Simulation summary

SnO, 2D sheet / DFT-PBEsol (remark: doubtful: it relaxed to a cell whose proportions differ from the given one's by over 8%; without LO-TO splitting) / highest zone-center phonon: 593 cm⁻¹
ordered Ga<sub>0.75</sub>Al<sub>0.25</sub>As (P-4m2, No. 115), +2% biaxial strain in (001), no Poisson relaxation / GFN1-xTB (tight binding) (remark: without LO-TO splitting) / highest zone-center phonon: 315 cm⁻¹
LuNbO<sub>4</sub> (I4<sub>1</sub>/amd, No. 141) / MACE-MPA-0 (machine-learned potential) (remark: without LO-TO splitting) / highest zone-center phonon: 884 cm⁻¹
TaWRh<sub>6</sub> (P4/mmm, No. 123) / DFT-PBE (remark: without LO-TO splitting) / highest zone-center phonon: 230 cm⁻¹
rocksalt HfN (Fm-3m, No. 225) / DFT-PBEsol (remark: without LO-TO splitting) / highest zone-center phonon: 509 cm⁻¹
ordered GaP<sub>0.25</sub>As<sub>0.75</sub> (Cm, No. 8) / DFT-PBEsol (remark: without LO-TO splitting) / highest zone-center phonon: 342 cm⁻¹
ordered Mg<sub>0.5</sub>Zn<sub>0.5</sub>Se<sub>0.25</sub>Te<sub>0.75</sub> (Pmm2, No. 25), strained +5.4% in shear between [001] and [010] / DFT-PBE (remark: without LO-TO splitting) / highest zone-center phonon: 276 cm⁻¹
ZrO2 (P42/nmc) / DFT-PBEsol (remark: doubtful: two programs disagree under PBEsol; without LO-TO splitting) / highest zone-center phonon: 640 cm⁻¹; vs measured: highest zone-centre phonon 648 cm⁻¹ (tetragonal, powder, Raman spectroscopy)
ordered Hf<sub>2.5</sub>Ti<sub>0.5</sub>CN<sub>2</sub> (P-3m1, No. 164) / MACE-MPA-0 (machine-learned potential) (remark: without LO-TO splitting) / highest zone-center phonon: 612 cm⁻¹
LaAg<sub>2</sub> (P6/mmm, No. 191) / DFT-PBEsol (remark: without LO-TO splitting) / highest zone-center phonon: 153 cm⁻¹
tetragonal Sc2TiAlO6 (P4/mmm, no. 123) / SevenNet-l3i5 (machine-learned potential) (remark: without LO-TO splitting) / highest zone-center phonon: 833 cm⁻¹
KAgBr<sub>2</sub> (P-3m1, No. 164), (0001) plane strained biaxially by +1.5% / PBE+D3(BJ) (remark: without LO-TO splitting) / highest zone-center phonon: 151 cm⁻¹
zincblende GaSb (F-43m, No. 216) / CHGNet 0.3.0+D3(BJ) (machine-learned potential) (remark: without LO-TO splitting) / highest zone-center phonon: 122 cm⁻¹; vs measured: highest zone-centre phonon 226 cm⁻¹ (by Raman scattering, on a bulk sample)
Ba3FeN3 (P63/m) / MACE-MPA-0 (machine-learned potential) (remark: without LO-TO splitting) / highest zone-center phonon: 665 cm⁻¹
cubic Li<sub>3</sub>Bi (Fm-3m, No. 225), (001) plane strained biaxially by +2.4% / DFT-r2SCAN (remark: without LO-TO splitting) / highest zone-center phonon: 320 cm⁻¹
GaSe, sheet, +1.6% uniaxial strain along a shortest lattice vector / DFT-PBEsol (remark: without LO-TO splitting) / highest zone-center phonon: 310 cm⁻¹
Sc<sub>5</sub>Al<sub>2</sub>N<sub>7</sub> (R-3m, No. 166) / MACE-MPA-0 (machine-learned potential) (remark: without LO-TO splitting) / highest zone-center phonon: 684 cm⁻¹
AlZrCN (P4/mmm, No. 123), (001) plane strained biaxially by +0.75% / DFT-PBEsol (remark: without LO-TO splitting) / highest zone-center phonon: 617 cm⁻¹
CdSnSTe (R3m) / PET-OMat-S (machine-learned potential) (remark: without LO-TO splitting) / highest zone-center phonon: 181 cm⁻¹
MnNi<sub>4</sub> (I4/mmm, No. 139) / PET-OMat-S (machine-learned potential) (remark: without LO-TO splitting) / highest zone-center phonon: 282 cm⁻¹
GeSSe, 2D sheet, +3% equibiaxial in-plane strain / DFT-PBEsol (remark: without LO-TO splitting) / highest zone-center phonon: 356 cm⁻¹
TaWCN (Cm) / PET-MAD-S 1.6 (machine-learned potential) (remark: without LO-TO splitting) / highest zone-center phonon: 610 cm⁻¹
MgZn<sub>2</sub>O<sub>3</sub> (I-4m2, No. 119), (001) plane strained biaxially by +1.2% / rigid-ion Morse (force field) (remark: without LO-TO splitting) / highest zone-center phonon: 645 cm⁻¹
TiSn<sub>3</sub>O<sub>8</sub> (I-42m, No. 121) / DFT-PBE (remark: without LO-TO splitting) / highest zone-center phonon: 688 cm⁻¹